Zn2Ge2C3 in R3m / SevenNet-l3i5 (machine-learned potential) / energy of formation 0.68 eV per atom
Pt3PdSiGe3 in Pm / DFT-PBE (remark: doubtful: it includes the strain energy of another functional's geometry) / energy of formation -0.50 eV per atom
Pd₂Pb₃ in P3̄m1 / DFT-PBEsol / energy of formation -0.14 eV per atom
Mn₆AgZnN₂ in P4/mmm / MACE-MPA-0 (machine-learned potential) / energy of formation -0.20 eV per atom
RuIrSi₄ in R3̄m / SCAN (remark: doubtful: it includes the strain energy of another functional's geometry) / energy of formation -0.43 eV per atom
ZrNbN₂ in Imma / SCAN (remark: doubtful: it includes the strain energy of another functional's geometry) / energy of formation -1.51 eV per atom
NbNiSi in F-43m / WC / energy of formation -0.43 eV per atom
Y₃PbC in Pm3̄m / DFT-r2SCAN / energy of formation -0.77 eV per atom
Co₂PtPd₂Ni₃ in Pmm2 / PET-OMat-S (machine-learned potential) / energy of formation 0.00 eV per atom
Ta₂NbCN₂ in Cm / PET-OMat-S (machine-learned potential) / energy of formation -0.89 eV per atom
Na2PdH2 in I4/mmm / DFT (LDA) (remark: doubtful: it includes the strain energy of another functional's geometry) / energy of formation -0.32 eV per atom
Y₂TlGaO₆ in R3 / MACE-MPA-0 (machine-learned potential) / energy of formation -2.48 eV per atom
NaLaHf₂O₆ in P4/mmm / MACE-MPA-0 (machine-learned potential) / energy of formation -3.42 eV per atom
Ti₃VGe₄Si₄ in Imm2 / MACE-MPA-0 (machine-learned potential) / energy of formation -0.29 eV per atom
WMoS₄ in P6̄m2 / MACE-MPA-0 (machine-learned potential) (remark: doubtful: it includes the strain energy of another functional's geometry) / energy of formation -0.84 eV per atom
Sn2SbAuS5 in P3m1 / PET-OMAD-S (machine-learned potential) / energy of formation -0.22 eV per atom
NaAg₂ in Fd3̄m / DFT (LDA) / energy of formation -0.07 eV per atom
tetragonal Nb₄N₃ / DFT-PBE (remark: doubtful: it includes the strain energy of another functional's geometry) / energy of formation -1.16 eV per atom
AsGaY2N4 in Pm / DFT (LDA) / energy of formation -0.98 eV per atom
Sn₃GeSi₂N₈ in Pm / PET-OMAD-S+D3(BJ) (machine-learned potential) / energy of formation -0.35 eV per atom
Ga3Al2P2As3 in Imm2 / PET-MAD-S 1.6 (machine-learned potential) / energy of formation -0.54 eV per atom
Sn₅Pb₇Si₄ in P3m1 / DFT-PBEsol / energy of formation 0.33 eV per atom
Mo₃Ru₃Ge₂Si in P6̄ / DFT-PBE (remark: doubtful: it includes the strain energy of another functional's geometry) / energy of formation -0.11 eV per atom
NiAs-type MnSb in P6₃/mmc, ferromagnetic / RPBE / energy of formation -0.09 eV per atom [measured: MnSb (P63/mmc): formation enthalpy = -50 kJ/mol (298 K, thermochemical tables)]
Li₈Te₃O in Pm3̄m / DFT-PBE / energy of formation -1.08 eV per atom
Ta₂NbP₃ in P3m1 / LAK (remark: doubtful: it includes the strain energy of another functional's geometry) / energy of formation -0.16 eV per atom
Au₂VCS in P6̄m2 / DFT-PBE / energy of formation 0.64 eV per atom
H₂TaNbO₆ in R32 / DFT (LDA) / energy of formation -2.38 eV per atom
Cd3Ag2Cu7 in P-4m2 / DFT-PBEsol / energy of formation 0.07 eV per atom
Pt₆HgSn in R3̄m / DFT-PBE (remark: doubtful: it includes the strain energy of another functional's geometry) / energy of formation 0.01 eV per atom
InGaBi₂ in P4̄m2 / DFT-PBEsol / energy of formation 0.03 eV per atom
InGa₄AlAs₆ in R3 / PET-OMat-S+D3(BJ) (machine-learned potential) / energy of formation -0.28 eV per atom